Simulation summary

We ran SCAN on Sn2TeSe2S4 in C2, no. 5 and found that its hole effective mass (harmonic mean over directions) is 0.831 m₀. When Ca2Nb2O7 in Cmc21 is calculated with r²SCAN, the atomic volume is 13.0 A^3/atom. In experiments on Ca2Nb2O7 (Pna21), the volume is 12.73 Å³/atom (293 K, diffraction). We ran MACE-MPA-0 (machine-learned potential) on YMn2Ga2C in P4/mmm, no. 123 (-1% strain applied along the [100] axis) and found that its ΔE vs. the undeformed cell is 0.958 meV per atom and its uniaxial stress (tension positive) is -2.131 GPa. When ZnCdHgO3 in P1, no. 1 is calculated with LDA, the atomic volume is 14.4 A^3/atom. When CsRbMg3SiAs4 in P2, no. 3 (under +1.5% shear between [010] and [100]) is calculated with PBEsol, the lowest Γ-point phonon frequency excluding acoustic modes (imaginary reported as negative) is 41.33 cm⁻¹. When Mg2BiN in R-3m, no. 166 is calculated with optB86b-vdW, the density of electronic states g(E) within roughly 0.2 eV on either side of the Fermi level is 0.120 states/eV per atom. When Ag2HgSnS2TeSe in Cm, no. 8 is calculated with HSE06, the hole effective mass (harmonic mean over directions) is 0.212 m₀ and the excess enthalpy over a mechanical mixture of Fmm2 Ag2HgSnS2Se2 and Fmm2 Ag2HgSnS2Te2 is -0.376 meV per atom. We ran PBEsol on Sr2Mn2OSe2F2 in I4/mmm, no. 139 and found that its shear sound speed (polycrystalline) is 2.614 km/s and its Debye characteristic temperature from elastic data is 335.5 K. We ran PBEsol on MgCN2 (magnesium cyanamide) in R-3m, no. 166 (+1% biaxial (11-20) strain at constant perpendicular cell length) and found that its ΔE vs. the undeformed cell is 1.898 meV per atom and its average in-plane stress (tensile positive) is 3.092 GPa. We ran r²SCAN on Mg4LaY in F-43m, no. 216 and found that its EPC constant λ is 0.749 and its mean free path of electrons at 300 K is 3.101 nm. We ran SevenNet-l3i5 (machine-learned potential) on Ta4Nb2C3 in P31m and found that its K_0 is 247 GPa. We ran r²SCAN on Au2TiF6 in P-31m, no. 162 and found that its atomic volume is 13.9 A^3/atom. When Zr6Cr3Ir2Au in Cmmm, no. 65 is calculated with HSE06 (remark: doubtful), the ΔE_f is -0.27 eV per atom. We ran LDA on ordered CdSn0.5Ge0.5P2 in I-4, no. 82 ((100) biaxial strain, ε = +3.6%) and found that its atomic volume is 23.6 A^3/atom. When hexagonal iron germanide in P6/mmm, no. 191 ((10-10) biaxial strain, ε = -3%) is calculated with PBEsol, the density of electronic states g(E) within roughly 0.2 eV on either side of the Fermi level is 0.896 states/eV per atom, the degree of spin polarisation around E_F is -66.07 %, the largest single-site spin moment (m_max) is 1.334 μB, the ΔE vs. the undeformed cell is 21.45 meV per atom and the average in-plane stress (tensile positive) is -8.360 GPa. Measurements on unstrained FeGe (P6/mmm) find an ordered moment of 1.7 μB (for Fe, roughly). We ran MACE-MPA-0+D3(BJ) (machine-learned potential) on Ba2InBiO6 in Fm-3m, no. 225 (remark: without LO-TO splitting) and found that its highest optical phonon frequency at Γ is 689 cm⁻¹. We ran r2SCAN+D3(BJ)-ATM+SOC on K2ThSb2 in P-3m1, no. 164 and found that its hole effective mass (harmonic mean over directions) is 0.449 m₀. When FrPtF6 in R-3m, no. 166 (+2% biaxial (0001) strain at constant perpendicular cell length) is calculated with HSE03, the computed VBM–CBM gap is 0.00 eV. We ran PBEsol on PbTl2Se2O8 in R-3m, no. 166 and found that its computed VBM–CBM gap is 3.19 eV. When CaMg3Ge8 in R-3m is calculated with HISS, the density of electronic states g(E) within roughly 0.4 eV on either side of the Fermi level is 0.156 states/eV per atom. When Ti6HfNb2In3 in Cmmm, no. 65 ((001) biaxial strain, ε = -2.4%) is calculated with r²SCAN, the unit-cell parameter a is 4.666 angstrom, the length of lattice vector b is 13.95 angstrom, the c is 6.768 angstrom, the ρ_calc is 7.509 g/cc, the average nearest-neighbor distance is 2.823 angstrom and the minimum first-shell distance around Ti is 2.782 angstrom. We ran PET-OMat-S (machine-learned potential) on GeS2 in I-42d (+3% biaxial strain in the (001) plane) (remark: without LO-TO splitting) and found that its highest optical phonon frequency at Γ is 383 cm⁻¹. We ran PBEsol on ordered YSc0.5In0.5N2 in Pmmm, no. 47 and found that its K_0 is 177 GPa. When BaV2PdO8 in P-3, no. 147 (+2% biaxial (11-20) strain at constant perpendicular cell length) is calculated with HSE06, the computed minimum direct band gap is 3.420 eV.